First-principles data

CdScS2Cl (space group P2/m) by DFT-r2SCAN -> density 3.658 g/cm³, ⟨dNN⟩ 2.563 Å, a-axis length 4.096 Å, unit-cell edge length b 3.665 Å, c-axis lattice parameter 8.003 Å, conventional unit-cell parameter β 103.8 deg
rock-salt gallium monophosphide (space group Fm-3m) by DFT-PBE -> density 4.876 g/cm³, ⟨dNN⟩ 2.579 Å, a-axis length 5.157 Å, smallest separation between any gallium atom and another atom 2.579 Å; vs lab value: GaP (cubic -43m, F-43m): density 4.13 g/cm³
cubic Laves phase YNi2 by DFT (LDA) -> density 8.025 g/cm³, ⟨dNN⟩ 2.613 Å, a-axis length 6.990 Å, average of the 6 shortest interatomic distances from the Ni site 2.471 Å; vs lab value: a = 7.12 Å (diffraction)
GeHf2N4 (space group Pm) by DFT-PBEsol -> density 7.726 g/cm³, ⟨dNN⟩ 1.938 Å, a-axis length 8.275 Å, unit-cell edge length b 3.358 Å, c-axis lattice parameter 8.307 Å, conventional unit-cell parameter β 115.3 deg
CaBi2O4 (space group Cmcm) by DFT-PBE -> density 7.747 g/cm³, ⟨dNN⟩ 2.367 Å, a-axis length 3.413 Å, unit-cell edge length b 11.48 Å, c-axis lattice parameter 11.42 Å, smallest separation between any bismuth atom and another atom 2.313 Å
tungsten monophosphide (space group P6_3mc) by DFT-PBE -> density 10.87 g/cm³, ⟨dNN⟩ 2.401 Å, a-axis length 3.047 Å, c-axis lattice parameter 8.163 Å, average of the 4 shortest interatomic distances from the P site 2.413 Å; vs lab value: WP (MnP type, Pnma): density 12.06 g/cm³ (direct density measurement)
BiTl2Rb (space group Fm-3m) by DFT-PBE -> density 8.193 g/cm³, ⟨dNN⟩ 3.591 Å, a-axis length 8.292 Å, average of the 8 shortest interatomic distances from the Rb site 3.591 Å
Ga3InSb3As (space group P3m1) by DFT-PBEsol -> density 5.553 g/cm³, ⟨dNN⟩ 2.605 Å, a-axis length 4.305 Å, c-axis lattice parameter 14.24 Å, average of the 4 shortest interatomic distances from the Sb site 2.682 Å
AuCu3-type Sn3Th (space group Pm-3m), -2% isotropic strain within the (001) plane by DFT-r2SCAN -> density 9.229 g/cm³, ⟨dNN⟩ 3.287 Å, smallest first-neighbour distance of thorium 3.287 Å, longest center-to-vertex distance in the Th coordination polyhedron 3.376 Å, strain along the (001) plane normal 3.286 %; vs lab value: unstrained Sn3Th (L12, Pm-3m): density 9.3 g/cm³ (298 K, X-ray powder diffraction)
Ga2In3N4As (space group R3m) by DFT-PBE -> density 6.157 g/cm³, ⟨dNN⟩ 2.140 Å, a-axis length 3.578 Å, c-axis lattice parameter 44.87 Å, average of the 4 shortest interatomic distances from the N site 2.165 Å
zinc-blende boron antimonide by DFT-PBEsol -> density 6.142 g/cm³, ⟨dNN⟩ 2.266 Å, a-axis length 5.234 Å, average of the 4 shortest interatomic distances from the Sb site 2.266 Å
CsH2PO3Te (space group Cm) by DFT-PBEsol -> density 3.748 g/cm³, ⟨dNN⟩ 1.599 Å, a-axis length 6.779 Å, unit-cell edge length b 6.526 Å, c-axis lattice parameter 7.042 Å, conventional unit-cell parameter β 103.8 deg